Crystal  Symmetry  System  Method  Remark  Result  lab value
potassium tetrachloroaurate  C2/c  -  DFT (r2SCAN)  -  volume 27.8 Å³/atom  KAuCl4 (P21/c): volume = 27.61 Å³/atom (diffraction)
GaRu$_3$Ge$_2$  P6/mmm  ordered P6/mmm structure with 30% unlike-atom pairs  r²SCAN+SOC  doubtful: it includes the strain energy of another functional's geometry  energy of formation 0.02 eV/atom  -
ordered Cs$_{0.5}$K$_{0.25}$Rb$_{0.25}$Mg$_{0.5}$Cd$_{0.5}$Sb  Fmm2  +2.4% [100] uniaxial strain, lateral dimensions fixed  DFT (r2SCAN)  -  mean electron mass 0.18 m_e  -
Ti3PtS8  R-3m  +4.5% biaxial strain in the (0001) plane  PET-OMat-S+D3(BJ) (machine-learned potential)  -  volume 19.8 Å³/atom  -
ordered PbS$_{0.2}$Se$_{0.8}$  C2/m  -  MS0  doubtful  mean electron mass 0.14 m_e  -
PuNTe  P4/nmm  -  DFT-LDA  -  density of states within about 0.2 eV of the Fermi level 1.871 states/eV per atom; spin polarisation near the Fermi level 79.45 %; largest spin moment on one atom 3.323 μB  -
VSn$_2$TiSe$_3$S$_5$  Pm  -  r²SCAN+D3(BJ)  -  energy of formation -0.80 eV/atom  -
Pt$_4$ZrS$_4$Se$_6$  P3m1  -  r²SCAN+D3(BJ)  -  volume 20.9 Å³/atom  -
W$_2$NbTa$_3$C$_3$  P3m1  ordered P3m1 structure with 25% unlike-atom pairs  hybrid DFT (HSE06)  -  density of states within about 0.4 eV of the Fermi level 0.283 states/eV per atom  -
Ni$_5$Pt$_7$  Pmm2  -  DFT (r2SCAN)  doubtful  energy of formation -0.10 eV/atom  -
Ti10Zn8GaGe  I4/mmm  -  DFT (r2SCAN)  -  density 6.243 g/cm³; mean distance to the nearest neighbour 2.761 Å; lattice constant a 3.974 Å; lattice constant c 38.54 Å; mean distance from the Ge site to its 12 nearest neighbours 2.777 Å  -
Lu$_3$SbO$_3$  C2/m  -  SevenNet-l3i5 (machine-learned potential)  -  lowest optical phonon at the zone centre (negative if imaginary) 42.38 cm⁻¹  -
HfSrO$_3$  Cmcm  +2% [100] uniaxial strain, lateral dimensions fixed  hybrid DFT (HSE06)  -  calculated smallest direct gap 4.905 eV; energy relative to the unstrained cell 2.561 meV/atom; uniaxial stress, positive in tension 2.153 GPa  HfSrO3 (Pnma): band gap = 6.1 eV (film, spectroscopic ellipsometry)
TaYS$_4$  P2/m  -  HSE06+D3(BJ)  -  calculated band gap 0.66 eV  -
Na3CrH6  C2/m  -  mBJ  -  largest spin moment on one atom 2.846 μB; median energy of the optical transitions 8.458 eV  -
Sr$_3$GeS  Pm$\bar{3}$m  -  BEEF-vdW  -  energy of formation -0.94 eV/atom  -
InK$_2$  P6/mmm  -  PET-OMAD-S (machine-learned potential)  without LO-TO splitting  top optical phonon 122 cm-1  -
CdSr$_2$SeO$_6$  Fm$\bar{3}$m  -  r²SCANh  -  calculated band gap 1.99 eV  -
ordered CaZn$_2$Al$_{0.5}$Ga$_{1.5}$  C222  in the Ca$_2$Zn$_4$AlSn$_3$ lattice  hybrid DFT (HSE06)  -  density of states within about 0.2 eV of the Fermi level 0.358 states/eV per atom  -
HfSi5N8  I-4  -  vdW-DF3-opt2  -  mean electron mass 0.82 m_e  -
AlIrFe$_6$  R$\bar{3}$m  -  DFT (PBEsol)  -  lowest optical phonon at the zone centre (negative if imaginary) 121.6 cm⁻¹  -
VNi2Ge  I4/mmm  -  PBEsol+SOC  -  net moment 0.19 μB/atom  -
Ni5Co2Sn  I4/mmm  -  SevenNet-0 (machine-learned potential)  -  elastic constant C44 70.20 GPa; Poisson's ratio (Hill average) 0.371; longitudinal speed of sound in a polycrystal 5.236 km/s; transverse speed of sound in a polycrystal 2.371 km/s; elastic Debye temperature 348.0 K  -
MnNiSi  P63/mmc  at 3 GPa  DFT (PBEsol)  -  density of states within about 0.2 eV of the Fermi level 0.623 states/eV per atom; spin polarisation near the Fermi level -10.43 %; largest spin moment on one atom 2.212 μB; magnetocrystalline anisotropy (positive for an easy axis) 0.001 meV/atom; magnetocrystalline anisotropy per volume (positive for an easy axis) 0.009 MJ/m³; orbital moment of the most magnetic element 0.011 μB  -
SnIrTiLi  F$\bar{4}$3m  -  DFT (r2SCAN)  -  mean electron mass 0.89 m_e  -
Sn$_4$CuAu$_2$  C2/m  -  PET-OMAD-S (machine-learned potential)  -  energy of formation -0.13 eV/atom  -
CClSb  I4mm  1.5 GPa  PBEsol+D3(BJ)  -  calculated smallest direct gap 1.426 eV  -
TaTi$_2$Ge$_3$  Cmmm  -  PET-MAD-S 1.6 (machine-learned potential)  -  energy of formation -0.35 eV/atom  -
rutile TaO$_2$  P4$_2$/mnm  under uniaxial strain of +2.25% in the [100] direction  DFT (PBEsol)  -  density of states within about 0.2 eV of the Fermi level 0.394 states/eV per atom; energy relative to the unstrained cell 2.797 meV/atom; uniaxial stress, positive in tension 3.673 GPa  -
ordered Cd$_{0.125}$Zn$_{0.875}$O  P3m1  biaxial ε$_∥$ = +1%, (11$\bar{2}$0) plane  DFT (r2SCAN)  -  energy relative to the unstrained cell 1.392 meV/atom; mean in-plane stress, positive in tension 1.865 GPa  -
IrLi$_2$Br$_2$Cl$_4$  P$\bar{1}$  -  rev-vdW-DF2  -  volume 21.7 Å³/atom  -
In$_3$Sc$_5$  I4/mmm  -  DFT (r2SCAN)  doubtful: it includes the strain energy of another functional's geometry  energy of formation -0.43 eV/atom  -